ZrPd3Si3 (Cmcm): theory against experiment

### Volume
| source | value | notes |
|---|---|---|
| expt. | 14.91 Å³/atom | 295 K, diffraction |
| r²SCAN | 15.07 Å³/atom | calculated |
| GGA-PBE | 15.33 Å³/atom | calculated |